First-principles data

With GGA-PBEsol, we obtain for Al6N3PAs2 in P31m, no. 157 (remark: without LO-TO splitting) a highest Γ-point phonon frequency of 644 cm-1.
Calculations on Ba2AgCu in R3m, no. 160 with GGA-PBEsol (remark: without LO-TO splitting) yield a highest Γ-point phonon frequency of 152 cm-1.
With PET-MAD-S 1.6 (machine-learned potential), we obtain for ScYPt2 in P4/mmm, no. 123 (remark: without LO-TO splitting) a highest Γ-point phonon frequency of 242 cm-1.
With GGA-PBEsol, we obtain for Zn3Ru in P6_3/mmc, no. 194 (remark: without LO-TO splitting) a highest Γ-point phonon frequency of 249 cm-1.
With GGA-PBEsol, we obtain for YAuInGa4 in P4/mmm, no. 123 (remark: without LO-TO splitting) a highest Γ-point phonon frequency of 196 cm-1.
Calculations on In5PN2Sb2 in C2/m, no. 12 with GGA-PBEsol (remark: without LO-TO splitting) yield a highest Γ-point phonon frequency of 398 cm-1.
With SevenNet-l3i5 (machine-learned potential), we obtain for Co2RhNi3Cd6 in Immm, no. 71 (remark: without LO-TO splitting) a highest Γ-point phonon frequency of 201 cm-1.
With HSE, we obtain for PbMgSSe in C2/m, no. 12 (remark: without LO-TO splitting) a highest Γ-point phonon frequency of 341 cm-1.
Calculations on CsKSe in P4_2/mmc, no. 131 (on the lattice of CsKS) with GGA-PBEsol (remark: without LO-TO splitting) yield a highest Γ-point phonon frequency of 141 cm-1.
Calculations on NbSiP in P4/nmm, no. 129 with HSE (remark: without LO-TO splitting) yield a highest Γ-point phonon frequency of 474 cm-1.
Calculations on Rb2AcBiS4 in P2/m, no. 10 (at 4 GPa) with r²SCAN (remark: without LO-TO splitting) yield a highest Γ-point phonon frequency of 276 cm-1.
Calculations on V2Tl in I4/mmm (on the lattice of Nb2Tl) with r²SCAN (remark: without LO-TO splitting) yield a highest Γ-point phonon frequency of 226 cm-1.
Calculations on VRu2Zn in P4/mmm, no. 123 with HSE (remark: without LO-TO splitting) yield a highest Γ-point phonon frequency of 299 cm-1.
Calculations on PdIn in Pm-3m (+2% biaxial strain in the (111) plane, other dimensions held) with HSE (remark: without LO-TO splitting) yield a highest Γ-point phonon frequency of 134 cm-1.
With PET-OMat-S (machine-learned potential), we obtain for V2WC2 in R3m, no. 160 (remark: without LO-TO splitting) a highest Γ-point phonon frequency of 687 cm-1.
Calculations on LuHAt2 in P6_3/mmc, no. 194 (at 4 GPa) with r2SCAN+D3(BJ) (remark: without LO-TO splitting) yield a highest Γ-point phonon frequency of 931 cm-1.
With GGA-PBEsol, we obtain for Ga7As6Sb in R3m (remark: without LO-TO splitting) a highest Γ-point phonon frequency of 267 cm-1.
Calculations on YMn2Sn2 in I4/mmm, no. 139 with PET-OMat-S (machine-learned potential) (remark: not the ground state; without LO-TO splitting) yield a highest Γ-point phonon frequency of 228 cm-1.
With r2SCAN+rVV10, we obtain for NiO2F2 in P-1, no. 2 (-2.4% uniaxial strain along [010]) (remark: without LO-TO splitting) a highest Γ-point phonon frequency of 1250 cm-1.
Calculations on SrPdP in I4_1md, no. 109 (-0.5% uniaxial strain along [100]) with HSE (remark: without LO-TO splitting) yield a highest Γ-point phonon frequency of 301 cm-1.
Calculations on YZrIr2Al in I-4m2, no. 119 with HSE (remark: without LO-TO splitting) yield a highest Γ-point phonon frequency of 342 cm-1.
Calculations on SrAgIn2 in R3m, no. 160 with GGA-PBEsol (remark: without LO-TO splitting) yield a highest Γ-point phonon frequency of 159 cm-1.
With PET-OMAD-S (machine-learned potential), we obtain for RbK2InCl4 in P2/m (remark: without LO-TO splitting) a highest Γ-point phonon frequency of 148 cm-1.
Calculations on Ta7Ir in I4/mmm, no. 139 with HSE (remark: without LO-TO splitting) yield a highest Γ-point phonon frequency of 196 cm-1.
With MACE-MPA-0 (machine-learned potential), we obtain for Ga4In2PSb5 in P3m1, no. 156 (+1.2% biaxial strain in the (11-20) plane) (remark: without LO-TO splitting) a highest Γ-point phonon frequency of 321 cm-1.
Calculations on PbBi2S4 in R-3m, no. 166 with r2SCAN+rVV10 (remark: without LO-TO splitting) yield a highest Γ-point phonon frequency of 260 cm-1.
With r²SCAN, we obtain for ZnCdTe2 in Pmc2_1, no. 26 (remark: without LO-TO splitting) a highest Γ-point phonon frequency of 176 cm-1.
Calculations on Cs2LiAlCl6 in Fm-3m with GGA-PBEsol (remark: without LO-TO splitting) yield a highest Γ-point phonon frequency of 337 cm-1.
With GGA-PBEsol, we obtain for SrScSb in P4/nmm, no. 129 (remark: without LO-TO splitting) a highest Γ-point phonon frequency of 228 cm-1.
Calculations on SrMgTi2SnO8 in Cm, no. 8 with MACE-MPA-0 (machine-learned potential) (remark: without LO-TO splitting) yield a highest Γ-point phonon frequency of 657 cm-1.
With vdW-DF2, we obtain for SnB2O3F2 in P31m, no. 157 (remark: without LO-TO splitting) a highest Γ-point phonon frequency of 935 cm-1.
Calculations on platinum disulphide in P6_3mc, no. 186 with r2SCAN+rVV10 (remark: without LO-TO splitting) yield a highest Γ-point phonon frequency of 346 cm-1. Measurements on PtS2 (P-3m1) find a highest zone-centre phonon of 343 cm⁻¹ (film, Raman).